DFT results

1. tantala in C2/m, applied [001]–[010] shear of +4.5%: HSE06 photon energy at which the absorption coefficient reaches 10 μm⁻¹ 5.205 eV, reflectivity at 589 nm 8.624 %, n at 589 nm 1.831, extinction coefficient k at 589 nm 0.000, n at 193 nm 2.081, extinction coefficient k at 193 nm 0.583; vs lab value: unstrained Ta2O5 (phase not stated): refractive index = 2.27 (at 488 nm)
2. C4H4BI3N2 in P-1: PET-MAD-S 1.6+D3(BJ) (machine-learned potential) average volume per atom 17 Å³ per atom
3. C12H8AgN5O3 in C2, under 3 GPa: HSE06+D3 theoretical Eg^dir 3.054 eV
4. AlAg3Pd4 in I4/mmm: PBEsol theoretical E_gap 0.0 eV
5. NbMo2CrN2 in P4mm, +1% biaxial strain in the (001) plane: r2SCAN (remark: doubtful) magnetic moment 0.4 μB per atom
6. CoPd2 in Cmcm: r2SCAN (remark: without LO-TO splitting) highest Γ-point phonon frequency 227 1/cm
7. BiCaBaBr in R-3m, uniaxially strained by -4.5% along [1-100]: WC effective mass of electrons 0.22 m₀
8. Hf5ZrRh4 in P4/mmm: r2SCAN-L density of states within about 0.2 eV of the Fermi energy 0.774 states/eV per atom
9. In3AuAs2S2 in P-4m2, using the AgIn3As2S2 cell parameters: TPSSh (remark: doubtful: the run may have ended in a false, metastable or unconverged electronic or spin state) theoretical E_gap 0.3 eV
10. β-indium monoselenide in P63/mmc, applied [11-20]–[1-100] shear of +2.25%: HSE06+D3 theoretical E_gap 1.3 eV; vs lab value: InSe (P63/mmc): band gap = 1.34 eV (as the energy of the lowest free exciton, at 17 K, by optical absorption, on a single crystal)
11. NbRu2Fe in P4/mmm: PBEsol density of states within about 0.2 eV of the Fermi energy 0.805 states/eV per atom, Fermi-surface average of vF 3.048 10⁵ m/s, spin polarization near the Fermi level -46.17 %, G_VRH 94.90 GPa, modulus of elasticity (Hill average) 252.0 GPa, C11 354.4 GPa
12. Cu2PbTe3 in Imm2, at 2 GPa: PBEsol density of states within about 0.2 eV of the Fermi energy 0.509 states/eV per atom, G_VRH 12.76 GPa, modulus of elasticity (Hill average) 35.72 GPa, ν_VRH 0.400, vL (polycrystal) 3.283 km s⁻¹, S-wave velocity of the polycrystalline material 1.339 km s⁻¹